We ran CHGNet 0.3.0 (machine-learned potential) on cubic K$_{2}$NaScF$_{6}$ (potassium sodium scandium fluoride) (Fm$\bar{3}$m) (cell parameters taken from K$_{2}$NaAlF$_{6}$) and found that its v$_{L}$ (polycrystal) is 6.295 km s⁻¹, its isotropic aggregate V$_{S}$ is 3.203 km s⁻¹ and its Debye characteristic temperature from elastic data is 442.9 K.
We ran PBEsol on antifluorite Li$_{2}$Se and found that its v$_{L}$ (polycrystal) is 4.927 km s⁻¹, its isotropic aggregate V$_{S}$ is 3.027 km s⁻¹ and its Debye characteristic temperature from elastic data is 382.9 K.
We ran PET-OMAD-S (machine-learned potential) on Al (at 5 GPa) and found that its v$_{L}$ (polycrystal) is 7.543 km s⁻¹, its isotropic aggregate V$_{S}$ is 3.961 km s⁻¹ and its Debye characteristic temperature from elastic data is 531.3 K. In experiments on Al (Fm-3m) at ambient pressure, the longitudinal speed of sound is 6.4 km/s (plate (bulk) velocity), the transverse speed of sound is 3.04 km/s (approximate) and the Debye temperature is 398 K (calorimetric, fitted to heat capacity curve).
When TiPdGe (F-43m) is calculated with PET-OMAD-S (machine-learned potential), the v$_{L}$ (polycrystal) is 5.248 km s⁻¹, the isotropic aggregate V$_{S}$ is 2.577 km s⁻¹ and the Debye characteristic temperature from elastic data is 335.3 K.
We ran PBEsol on trigonal intermetallic Be$_{2}$ZnCu$_{3}$ (P$\bar{3}$m1) and found that its v$_{L}$ (polycrystal) is 5.604 km s⁻¹, its isotropic aggregate V$_{S}$ is 2.849 km s⁻¹ and its Debye characteristic temperature from elastic data is 433.5 K.
When orthorhombic Mg$_{2}$H$_{3}$F (Imma) is calculated with PBEsol, the v$_{L}$ (polycrystal) is 7.570 km s⁻¹, the isotropic aggregate V$_{S}$ is 4.366 km s⁻¹ and the Debye characteristic temperature from elastic data is 663.2 K.
We ran PBEsol on CoNiSi4 (P4/mmm) and found that its v$_{L}$ (polycrystal) is 7.644 km s⁻¹, its isotropic aggregate V$_{S}$ is 4.059 km s⁻¹ and its Debye characteristic temperature from elastic data is 579.7 K.
When cubic Al$_{4}$PN$_{3}$ (P$\bar{4}$3m) is calculated with PBEsol, the v$_{L}$ (polycrystal) is 9.440 km s⁻¹, the isotropic aggregate V$_{S}$ is 5.263 km s⁻¹ and the Debye characteristic temperature from elastic data is 749.3 K.
When Heusler YPd2Pb (Fm-3m) is calculated with PET-OMAD-S (machine-learned potential), the v$_{L}$ (polycrystal) is 3.561 km s⁻¹, the isotropic aggregate V$_{S}$ is 1.540 km s⁻¹ and the Debye characteristic temperature from elastic data is 192.5 K. Experiment gives it a Debye temperature of 173 K (calorimetric, low-temperature Cp/T analysis).
We ran PBEsol on AlAs (aluminum arsenide) (+1.5% [001] uniaxial strain) and found that its v$_{L}$ (polycrystal) is 5.792 km s⁻¹, its isotropic aggregate V$_{S}$ is 3.276 km s⁻¹ and its Debye characteristic temperature from elastic data is 381.4 K. In the lab, unstrained AlAs (F-43m) shows a longitudinal speed of sound of 5.7 km/s (approximate, derived from GaAs/AlAs superlattice line frequencies with elastic model, along growth axis, Raman folded acoustic phonons) and a Debye temperature of 416 K (single crystal).
When YGaN2 (P3m1) (-2.25% biaxial strain in the (11-20) plane) is calculated with PBEsol, the v$_{L}$ (polycrystal) is 5.853 km s⁻¹, the isotropic aggregate V$_{S}$ is 2.572 km s⁻¹ and the Debye characteristic temperature from elastic data is 355.8 K.
We ran PET-OMAD-S (machine-learned potential) on pyrite-type RuSe$_{2}$ and found that its v$_{L}$ (polycrystal) is 5.787 km s⁻¹, its isotropic aggregate V$_{S}$ is 3.482 km s⁻¹ and its Debye characteristic temperature from elastic data is 443.9 K.
When ZnSe (zinc selenide) is calculated with PET-OMAD-S (machine-learned potential), the v$_{L}$ (polycrystal) is 4.310 km s⁻¹, the isotropic aggregate V$_{S}$ is 2.282 km s⁻¹ and the Debye characteristic temperature from elastic data is 269.5 K. In the lab, it shows a longitudinal speed of sound of 4.37 km/s, a transverse speed of sound of 2.46 km/s and a Debye temperature of 289 K (calorimetric, low-temperature heat capacity).
When cubic Sr$_{4}$TeS$_{3}$ (Pm$\bar{3}$m) is calculated with PBEsol, the v$_{L}$ (polycrystal) is 4.613 km s⁻¹, the isotropic aggregate V$_{S}$ is 2.713 km s⁻¹ and the Debye characteristic temperature from elastic data is 290.4 K.
We ran PBEsol on zinc-blende GaSb (F-43m) and found that its v$_{L}$ (polycrystal) is 4.069 km s⁻¹, its isotropic aggregate V$_{S}$ is 2.342 km s⁻¹ and its Debye characteristic temperature from elastic data is 253.3 K. As measured, it has a longitudinal speed of sound of 4.26 km/s (298 K), a transverse speed of sound of 2.52 km/s and a Debye temperature of 266.1 K (zincblende, from elastic constants, referred to 0 K).
We ran PBEsol on Mg3CdTe4 (P-43m) and found that its v$_{L}$ (polycrystal) is 3.531 km s⁻¹, its isotropic aggregate V$_{S}$ is 1.674 km s⁻¹ and its Debye characteristic temperature from elastic data is 173.8 K.
When Ge (ε$_{biax}$ = -1.5% in the (001) plane) is calculated with PBEsol, the v$_{L}$ (polycrystal) is 5.095 km s⁻¹, the isotropic aggregate V$_{S}$ is 3.022 km s⁻¹ and the Debye characteristic temperature from elastic data is 353.6 K. As measured, unstrained Ge (Fd-3m) has a longitudinal speed of sound of 5400 m/s (low frequency) and a transverse speed of sound of 3.1 km/s (293 K). As measured, unstrained Ge (diamond structure, Fd-3m) has a Debye temperature of 370 K (approximate value).
We ran PET-OMAD-S (machine-learned potential) on cubic Ca$_{3}$NSb (Pm$\bar{3}$m) and found that its v$_{L}$ (polycrystal) is 5.858 km s⁻¹, its isotropic aggregate V$_{S}$ is 3.737 km s⁻¹ and its Debye characteristic temperature from elastic data is 435.4 K.
When cubic intermetallic TaWMo$_{2}$ (F$\bar{4}$3m) is calculated with SevenNet-l3i5 (machine-learned potential), the v$_{L}$ (polycrystal) is 4.986 km s⁻¹, the isotropic aggregate V$_{S}$ is 1.837 km s⁻¹ and the Debye characteristic temperature from elastic data is 243.9 K.
We ran PBEsol on 3C-SiC (F-43m) (-1.2% biaxial strain in the (001) plane) and found that its v$_{L}$ (polycrystal) is 12.22 km s⁻¹, its isotropic aggregate V$_{S}$ is 7.614 km s⁻¹ and its Debye characteristic temperature from elastic data is 1153 K. In the lab, unstrained SiC (3C, F-43m) shows a Debye temperature of 1200 K (300 K). In the lab, unstrained SiC (cubic, F-43m) shows a longitudinal speed of sound of 11.2 km/s. In the lab, unstrained SiC (phase not stated) shows a transverse speed of sound of 7.3 km/s.
We ran PBEsol on A15 Mo$_{3}$Ge and found that its v$_{L}$ (polycrystal) is 6.529 km s⁻¹, its isotropic aggregate V$_{S}$ is 3.575 km s⁻¹ and its Debye characteristic temperature from elastic data is 483.4 K. In the lab, it shows a Debye temperature of 510 K (polycrystal, calorimetric, low-temperature specific heat).
We ran PET-OMAD-S (machine-learned potential) on LiF (lithium fluoride) (at 15 GPa) and found that its v$_{L}$ (polycrystal) is 8.574 km s⁻¹, its isotropic aggregate V$_{S}$ is 5.061 km s⁻¹ and its Debye characteristic temperature from elastic data is 877.5 K. In experiments on LiF (Fm-3m) at ambient pressure, the transverse speed of sound is 4.29 km/s (298 K) and the Debye temperature is 730 K (approximate, at or below 40 K). In experiments on LiF (rock salt, Fm-3m) at ambient pressure, the longitudinal speed of sound is 7.15 km/s (polycrystal).
We ran PBEsol on O3-NaRhO$_{2}$ (ε$_{biax}$ = +3% in the (11$\bar{2}$0) plane) and found that its v$_{L}$ (polycrystal) is 5.663 km s⁻¹, its isotropic aggregate V$_{S}$ is 3.219 km s⁻¹ and its Debye characteristic temperature from elastic data is 475.8 K.
We ran PET-OMAD-S (machine-learned potential) on half-Heusler MgPdSb and found that its v$_{L}$ (polycrystal) is 4.220 km s⁻¹, its isotropic aggregate V$_{S}$ is 2.027 km s⁻¹ and its Debye characteristic temperature from elastic data is 247.9 K. Measurements on it find a Debye temperature of 282 K (polycrystal, calorimetric, low-temperature heat capacity).